Simulation summary

monoclinic ordered Cd₀.₅Zn₀.₅S₀.₂₅Se₀.₇₅ (space group Pm) by SevenNet-l3i5 (machine-learned potential) => volume 25.9 Å³/atom
tetragonal MoTiTe₄ (space group P4/mmm), (001) biaxial strain, ε = -1.5% by SevenNet-0 (machine-learned potential) => volume 25.3 Å³/atom
Pt3Cd3Sn2 (space group Pm), +1% uniaxial strain along [001] by DFT-PBE => volume 20.8 Å³/atom
monoclinic TiPtSi₂ (space group Pm), +2% uniaxial strain parallel to [100] by PET-OMAD-S (machine-learned potential) => volume 15.2 Å³/atom
pyrite-type MgTe2 (space group Pa-3) by PET-OMat-S+D3(BJ) (machine-learned potential) => volume 28.4 Å³/atom; vs experiment: volume = 28.89 Å³/atom (diffraction)
tetragonal K₂AuAlI₆ (space group P4/mmm), at 6 GPa by PET-OMAD-S (machine-learned potential) => volume 31.4 Å³/atom
TaSbSe5 (space group I4mm) by DFT (r2SCAN) => volume 47.5 Å³/atom
monoclinic Ag₂CuIn₃Sn₂ (space group Pm) by DFT-PBE => volume 23.5 Å³/atom
monoclinic V₃Hf₂Ta₃C₈ (space group Pm) by DFT-PBEsol => volume 10.6 Å³/atom
InGaAs2 (space group Pmc21) by DFT-PBE => volume 26.6 Å³/atom
orthorhombic ordered Sc₀.₅In₀.₅N (space group Pna2₁) by PET-MAD-S 1.6+D3(BJ) (machine-learned potential) => volume 14.8 Å³/atom
tetragonal Co₉PtNi₂ (space group P4/mmm) by DFT-PBE => volume 11.4 Å³/atom